Ga$_3$AlSe$_4$ [P6$_3$mc] was studied in HSE06 with independent particles, at long wavelengths, where its long-wave birefringence by independent particles on HSE06's bands equals 0.087 and its long-wave refractive index by independent particles on HSE06's bands equals 2.56.
Within G₀W₀@r²SCAN, In$_2$Sn$_3$Bi$_2$ [Pnnm] is found to have a lifetime of electrons at 2 eV by G0W0 of 8.0 fs, an inelastic mean free path of electrons at 2 eV by G0W0 of 5.9 nm, an inelastic mean free path of electrons at 5 eV by G0W0 of 1.3 nm, a lifetime of holes at 2 eV by G0W0 of 6.8 fs and an inelastic mean free path of holes at 2 eV by G0W0 of 5.1 nm.
1T-ZrSe$_2$ [P$\bar{3}$m1] was studied in a photodiode's simulation (drift-diffusion, with HSE06's gap and AMSET on r²SCAN's bands), where its bandwidth-efficiency product equals 0.00 GHz and its quantum efficiency at 780 nm equals 0.00 %.
Within r²SCAN, for the best-conducting or the mean polarisation, BaB$_6$ [Pm$\bar{3}$m] is found to have a photon energy at which transitions between bands give an ε2 of 1 for the best-conducting or the mean polarisation of 1.76 eV.
Within DFT-r2SCAN, Y$_6$ZrO$_{12}$ [R$\bar{3}$] is found to have a density of 5.17 g/cm³ and a cohesive energy of 6.98 eV/atom.
Within DFT-r2SCAN, CuMg$_2$InSe$_4$ [Pmn2$_1$] is found to have a density of 4.42 g/cm³, an energy above competing phases of 21 meV/atom and a cohesive energy of 3.47 eV/atom.
Within DFT-r2SCAN, Zr$_2$PtSi$_2$ [C2/m] is found to have an energy of formation of -1.09 eV/atom.
Within DFT-r2SCAN, Ra$_4$Hf$_3$TiO$_{12}$ [P4/mmm] is found to have an energy of formation of -3.49 eV/atom.
Within DFT-r2SCAN, SrCoGa$_4$(102) [Pmma] (ISPIN = 1) is found to have a surface energy of 1.05 J/m2.
Within DFT-r2SCAN, Fe$_3$AlH [Pm$\bar{3}$m] is found to have a net moment of 1.46 μB/atom.
CsCl-type CaO was studied in r²SCAN+rVV10, where its net moment equals 0.00 μB/atom.
Within DFT-r2SCAN, MnAl$_3$ [P6$_3$/mmc] is found to have an energy of formation of -0.09 eV/atom. In experiments on MnAl3 (phase not stated), the formation enthalpy is -15.3 kcal/mol (298 K).
Cu2CdSiSe4 [I-42m] was studied in DFT-HSE06, where its calculated band gap equals 1.55 eV.
Within DFT-r2SCAN, Sr3(BO3)As [P63/mmc] is found to have a lattice thermal conductivity in its best direction at 300 K by the Boltzmann equation in r2SCAN of 2.96 W/(m K).
Sc2Si2O7 [P21/m] was studied in DFT-r2SCAN, where its net moment equals 0.00 μB/atom.
Within DFT-r2SCAN, V3Co [Pm-3n] is found to have a shear modulus of 120 GPa and a Young's modulus of 307 GPa.
Within Boltzmann equation in r²SCAN, RuSn [P2$_1$3] is found to have a share of the lattice thermal conductivity that is tunnelling between modes at 300 K by the Boltzmann equation in r2SCAN of 2.58 %, a ratio of the best direction's lattice thermal conductivity to the worst's at 300 K by the Boltzmann equation in r2SCAN of 1.00, a lattice thermal conductivity in its worst direction at 300 K by the Boltzmann equation in r2SCAN of 5.02 W/(m K), a mean width of the phonons, as a share of their frequency, at 300 K by the Boltzmann equation in r2SCAN of 1.00 % and a mean lattice thermal conductivity in r2SCAN at 300 K of 5 W/(m K).
AlB2-type MnB$_2$ (compare: mixture) was studied in DFT-PBEsol, where its volume in PBEsol equals 7.41 Å³ per atom, its formation energy in PBEsol equals -0.318 eV per atom and its largest moment on an atom in PBEsol equals 2.06 μB. As measured, MnB2 (P6/mmm) has a volume of 7.93 Å³/atom (diffraction) and a formation enthalpy of -94.2 kJ/mol (298 K).
Within r²SCAN+rVV10, CuGaSeS [I2$_1$2$_1$2$_1$] is found to have a shear modulus of 35 GPa and a Young's modulus of 92 GPa.
orthorhombic GdAlO$_3$ was studied in Boltzmann equation in the hybrid HSE06 (remark: without scattering by spins), where its ratio of the best direction's lattice thermal conductivity to the worst's at 300 K by the Boltzmann equation in HSE06 equals 1.28, its lattice thermal conductivity in HSE06 at 300 K in the worst direction equals 8.58 W/(m K) and its mean lattice thermal conductivity at 300 K by the Boltzmann equation in HSE06 equals 9.95 W/(m K).
Within r²SCAN, for the best-conducting or the mean polarisation, U2NiGe2 [C2/m] is found to have an energy of the lowest plasmon for the best-conducting or the mean polarisation of 15.37 eV.
YMg2In3 [P4/mmm] (spin-orbit: if heavy) was studied in isotropic Eliashberg theory in r²SCAN, where its superconducting temperature by isotropic Eliashberg theory equals 0.2 K.
Li$_2$TiTeO$_6$(110) [P2/c] was studied in DFT-r2SCAN, where its ionization energy equals 7.23 eV.
Within r²SCAN, Reuss's bound at 300 K, LiNb3O8 [P21/c] is found to have a Reuss bulk modulus at 300 K by r2SCAN of 98.5 GPa.
Within HSE06+D3, anticotunnite Rb$_2$S is found to have a net moment of 0.00 μB/atom.
ε-Ag$_2$V$_4$O$_{11}$ [C2/m] was studied in r²SCAN+rVV10, where its shear modulus equals 37 GPa and its Young's modulus equals 99 GPa.
Y3ZrF [Pm-3m] was studied in r²SCAN+rVV10, where its volume equals 23.9 Å³/atom.
Within r²SCAN+U, MgMn5O8 [I-4m2] is found to have a volume of 11.1 Å³/atom.
ZnNiAs$_2$O$_7$ [P2$_1$/c] was studied in r²SCAN+U, where its bulk modulus equals 115 GPa.
Within r²SCAN+U, Cu6Mn9O20 [P-1] is found to have a density of 5.45 g/cm³ and an energy above competing phases of 20 meV/atom.
MgTe [F$\bar{4}$3m] was studied in fully quasi-harmonic phonons in HSE06 (with r²SCAN's k-mesh correction), where its mean linear thermal expansion at 300 K in the full quasi-harmonic approximation by HSE06 equals 6.0 10⁻⁶/K.
Within DFT-r2SCAN, CaMg$_2$N$_2$ [P$\bar{3}$m1] is found to have a volume of 13.0 Å³/atom.